* Cd4 Hg3 Mg1 S8 in P3m1: PBEsol V/N 25 Å3/atom
* HgBe3S2Se2 in Pmm2, +0.8% biaxial strain in the (001) plane: evGW0@r²SCAN calculated minimum direct band gap 2.851 eV
* Hf2 Se4 Sn1 Te2 in C2/m: HSE06+D3(BJ) (remark: doubtful: it includes the strain energy of another functional's geometry) mixing energy relative to Hf3Se4Te2 and Sn3Se4Te2 in the C2/m structure 59.91 meV per atom
* Pb1 Rh5 in R32: r²SCAN V/N 15 Å3/atom
* Zr4AuAg in P4/mmm: LAK DOS within ~0.2 eV of EF 0.437 states/eV per atom
* Mo1 Nb3 Ru2 in Cmmm: optB88-vdW (remark: doubtful: it includes the strain energy of another functional's geometry) E_form -0.2 eV per atom
* Ag2 Al6 Fe1 Mn3 in I4mm: PBEsol net magnetization 0.5 μB/atom
* Ga2 Te3 in Imm2: r²SCAN (remark: without LO-TO splitting) highest phonon wavenumber at q = 0 (without LO–TO splitting) 227 cm^-1
* Sn2TiS3Se3 in P3m1, at 2 GPa: r²SCAN+D3(BJ) (remark: without LO-TO splitting) highest phonon wavenumber at q = 0 (without LO–TO splitting) 361 cm^-1
* S2 Se1 Te3 Zn6 in P1: HISS calculated minimum direct band gap 2.630 eV, orientationally averaged effective hole mass (harmonic average) 0.364 m_0
* Cd1 Te6 Zn5 in P3m1: PET-OMat-S+D3(BJ) (machine-learned potential) orientation-averaged phonon thermal conductivity at 300 K 4.139 W m⁻¹ K⁻¹, basal-plane (⊥ c) lattice thermal conductivity at T = 300 K 4.730 W m⁻¹ K⁻¹, lattice thermal conductivity κL along c at 300 K 2.956 W m⁻¹ K⁻¹, directionally averaged lattice thermal conductivity at 300 K without isotope scattering 4.229 W m⁻¹ K⁻¹
* Al1 In2 Lu1 in P4/mmm: r²SCAN volumetric mass density 8.229 g cm⁻³, nearest-neighbor distance averaged over all atoms 3.123 Å, lattice constant a 4.417 Å, cell length c 4.464 Å, mean Lu-site bond distance (CN = 12) 3.134 Å
* Hg5 Mg1 S1 Se5 in Cm: HSE06 V/N 27 Å3/atom
* Ga1 In3 N7 Sc3 in R3m, +1% biaxial strain in the (0001) plane: r²SCAN V/N 12 Å3/atom
* Au2 Ca1 Li2 Y1 in Cm: optB86b-vdW V/N 21 Å3/atom
* Fe3 Si1 in Fm-3m, -1.2% uniaxial strain along [110]: r²SCAN+rVV10 DOS within ~0.2 eV of EF 0.716 states/eV per atom, mean Fermi velocity ⟨vF⟩ 4.080 10⁵ m/s, spin polarization around the Fermi energy -41.84 %, max. atomic spin moment ms 2.653 Bohr magnetons, E_strained − E_unstrained 0.380 meV per atom, σ (uniaxial, tension positive) -1.086 GPa [experiment: unstrained Fe3 Si1 (D0_3 (AlFe3 type), Fm-3m): ordered moment = 2.2 μB (for Fe, 0 K, C site)]
* Mg3SeTe2 in I-4m2: PBEsol (remark: doubtful) orientationally averaged effective hole mass (harmonic average) 0.442 m_0
* Ag1 Na1 Rb2 Se4 Ti1 in C222, at 2 GPa: r²SCAN+D3(BJ)-ATM calculated minimum direct band gap 1.552 eV
* C2 Cu1 Na1 in P4/mmm, +1% uniaxial strain along [100]: r²SCAN+D4 E_strained − E_unstrained 0.220 meV per atom, σ (uniaxial, tension positive) 0.417 GPa
* C2 Nb1 Ti1 in R-3m: r²SCAN-L DOS within ~0.2 eV of EF 0.324 states/eV per atom, mean Fermi velocity ⟨vF⟩ 6.054 10⁵ m/s
* N6 Nb1 Ta3 Ti2 in R3, on the lattice of Ti2NbMo3N6: MS-PBEl calculated Eg 0.0 eV
* SrCaMg4Si2Sn2 in Amm2, on the lattice of SrCaMg4Ga2Sn2: r²SCAN+D3(BJ) calculated Eg 0.0 eV
* Al2 Ga1 P3 in P3m1, -3.6% biaxial strain in the (0001) plane: r²SCAN lattice constant a 3.726 Å, cell length c 9.638 Å, volumetric mass density 3.104 g cm⁻³, nearest-neighbor distance averaged over all atoms 2.315 Å, min. Al–1NN distance 2.314 Å, distance from Al to its farthest first-shell neighbor 2.363 Å
* B1 Na1 O2 in C2/c, on the lattice of AgBO2: HSE06+D3 calculated Eg 5.6 eV
* Mg1 Pd3 Pt2 in P-3m1, on the lattice of MgPd3Ag2: LDA (VWN) DOS within ~0.2 eV of EF 0.928 states/eV per atom
* pyrochlore Lu2Ti2O7 in Fd-3m, at 1.5 GPa: PBEsol V/N 11 Å3/atom
* Fr2 Ga2 O1 Sb2 in C2/m: r²SCAN+D3(BJ) (remark: without LO-TO splitting) highest phonon wavenumber at q = 0 (without LO–TO splitting) 640 cm^-1
* Ba1 Mg1 O1 Po1 in P6_3mc: PBEsol (remark: without LO-TO splitting) highest phonon wavenumber at q = 0 (without LO–TO splitting) 613 cm^-1
* Ga1 Lu3 N1 in Pm-3m: WC calculated Eg 0.0 eV
* hexagonal close-packed Zn, started as Cmcm: LDA (remark: doubtful: it includes the strain energy of another functional's geometry) total energy relative to the hexagonal close-packed (A3) phase 0.03 meV per atom
* Au2 Br1 K3 in P4/mmm: r²SCAN E_form -0.9 eV per atom
* wurtzite CdS, +1% uniaxial strain along [1-100]: PBEsol V/N 25 Å3/atom [experiment: unstrained CdS (P63mc): volume = 25.12 Å³/atom (diffraction)]